Q: What does DFT-PBEsol give for tetragonal BeO in P4_2/mnm (remark: without LO-TO splitting)?
A: The ω_max(Γ) is 967 cm⁻¹.
Experiment gives BeO (bromellite, P63mc) a highest zone-centre phonon of 1097 cm⁻¹ (Raman).

Task: estimate the SevenNet-l3i5 (machine-learned potential) result for BCT-ZnO (+2% uniaxial strain along [001]) (remark: without LO-TO splitting).
Answer: ω_max(Γ) 531 cm⁻¹
Experiment gives unstrained ZnO (P63mc) a highest zone-centre phonon of 551.7 cm⁻¹ (single crystal, 10 K, inelastic neutron scattering).

Task: estimate the r²SCAN+rVV10 result for rhombohedral Ge2SSe in R-3m (remark: without LO-TO splitting).
Answer: ω_max(Γ) 201 cm⁻¹

Q: What does DFT (LDA) give for tetragonal AuTlSe2 in I-4m2 (remark: doubtful: it relaxed to a cell whose proportions differ from the given one's by over 8%; without LO-TO splitting)?
A: The ω_max(Γ) is 172 cm⁻¹.